Calculated properties

* SrLi4As2 in R-3m, No. 166: AFQMC on cohesion (against r2SCAN) ΔE_coh (AFQMC − DFT) 0.03 eV/atom
* SrGe2 in Cmcm, No. 63: r²SCAN average volume per atom 26 Å³/atom [measured: SrGe2 (P-3m1): volume 25.11 Å³/atom (diffraction)]
* MgNaF3 in P4/mbm, No. 127: HSE06 calculated minimum direct band gap 8.98 eV
* Pt2SeBr2 in I-4m2, No. 119: r2SCAN+D4 enthalpy of formation -0.4 eV/atom
* SnMgNa2S4 in P2/m, No. 10: r²SCAN ρ_calc 3.25 g/cm^3, signed distance to the hull of all other phases (positive above) 3 meV per atom, crystal binding energy relative to isolated atoms 3.56 eV/atom
* Rb-struvite (RbMgPO4·6H2O): r2SCAN+rVV10 ρ_calc 2.25 g/cm^3, signed distance to the hull of all other phases (positive above) -13 meV per atom, crystal binding energy relative to isolated atoms 4.07 eV/atom
* PNH5Cl in Pmn21, No. 31: r2SCAN+D4 total magnetic moment per atom 0.0 μB/atom
* CsRbPtC2 in P-3m1: r2SCAN+rVV10 enthalpy of formation -0.1 eV/atom